DFT-PBEsol predicts that Zr substituting for Ta in TaMo [Pm-3m] (1 in 16) has a substitution energy of 0.6 eV.
DFT-PBEsol predicts that the (100) surface of Li2Sn5 [P4/mbm] (10.2 Å film) has a mean distance to the nearest neighbour of 2.962 Å, a distance between the film's outermost nuclei of 9.167 Å and a shortest distance between two atoms of 2.931 Å.
BLYP predicts that the (110) tetragonal Fe₃MnPtNi surface [P4mm] (3.6 Å film) has a work function of 4.1 eV.
PBE+D4 predicts that the (11-20) rhombohedral GaAl₄P₅ surface [R3m] (5.8 Å film) has an ionization potential of 5.7 eV.
PET-OMAD-S (machine-learned potential) gives the point defect Al(P)⁰ (next to 4 Al and 2 Ga) in tetragonal AlGaP₂ [P4/mmm] (32-atom cell, from the pure elements) a formation energy of 1.5 eV.
DFT-HSE06 predicts that orthorhombic Pb₂SnSe₃ [Immm] has a theoretical smallest direct gap of 0.315 eV. As measured, Pb2SnSe3 (alloy, Fm-3m) has a band gap of 0.1 eV (film, doped, 2 K, infrared Landau-level magneto-spectroscopy).
PET-OMat-S (machine-learned potential) predicts that triclinic SnSi₂ [P-1] has a volume of 25 Å³/atom.
DFT-r2SCAN gives the point defect Sr(La) in cubic lanthanum hexaboride [Pm-3m] (1 in 4) (remark: doubtful) a substitution energy of 0.7 eV.
SevenNet-0 (machine-learned potential) predicts that a neutral Zr interstitial in Hf3ZrO8 [I-42m] (24-atom cell, from the pure elements) has a formation energy of 4.7 eV.
DFT-PBE gives the (110) tetragonal Li₂ClBr surface [P4/mmm] (21.4 Å film) a theoretical smallest direct gap of 5.369 eV.
r2SCAN+D3(BJ) predicts that monoclinic HfSSe [P2₁/m] has a formation energy of -1.7 eV/atom.
DFT-PBEsol gives the (100) surface of Ga5P4Sb [Imm2] (4.0 Å film) (remark: doubtful: it includes the strain energy of another functional's geometry) a surface energy of 0.6 J/m2.